Simulation summary

We ran PBEsol on Na2HgSnSe4 (space group I-4) and found that its theoretical band-gap energy is 1.03 eV.
When EuAuAs (space group P63/mmc) is calculated with HISS, the theoretical band-gap energy is 0.00 eV. In experiments on it, the band gap is 0 eV (metallic, no gap).
When the Cs2SrSn2S4 (110) surface (space group C2/m) (7.9 Å film) is calculated with HSE06, the theoretical band-gap energy is 2.14 eV.
We ran HSE06 on the V5Se4 (110) surface (space group I4/m) (19.5 Å film) and found that its theoretical band-gap energy is 0.00 eV.
We ran HSE06 on Al4Ti3O12 (space group R-3) and found that its theoretical band-gap energy is 4.27 eV.
When the Pd6CuAl2 (100) surface (space group Fmmm) (6.0 Å film) is calculated with HSE06, the theoretical band-gap energy is 0.00 eV.
We ran HSE06 on the (110) surface of AgCu4Zn5 (space group P4/mmm) (8.1 Å film) and found that its theoretical band-gap energy is 0.00 eV.
When the BaCdOS (11-20) surface (space group P63mc) (6.3 Å film) is calculated with r²SCAN, the theoretical band-gap energy is 2.44 eV.
We ran HISS on an atomically thin sheet of GeAsSe (space group C2/m) (3 layers) and found that its theoretical band-gap energy is 1.47 eV.
When the Pb2AuI7 (100) surface (space group P-1) (17.3 Å film) is calculated with HISS, the theoretical band-gap energy is 1.78 eV.
We ran rVV10 on MnCoTe2 (space group P-4m2) (remark: doubtful) and found that its theoretical band-gap energy is 0.00 eV.
When Na2H4InO4Cl (space group P4/nmm) is calculated with HSE06, the theoretical band-gap energy is 5.19 eV.
When the (100) surface of Sr5Ca2 (space group C2/c) (9.1 Å film) is calculated with r²SCAN, the theoretical band-gap energy is 0.00 eV.
We ran PBEsol on the Co2Pt3Ni4 (001) surface (space group C2/m) (11.1 Å film) and found that its theoretical band-gap energy is 0.00 eV.
When LaLuTa2N4O2 (space group Fmm2) is calculated with MS1, the theoretical band-gap energy is 1.22 eV.
When the La3Ni4Si2 (010) surface (space group C2/m) (6.0 Å film) is calculated with HSE12, the theoretical band-gap energy is 0.00 eV.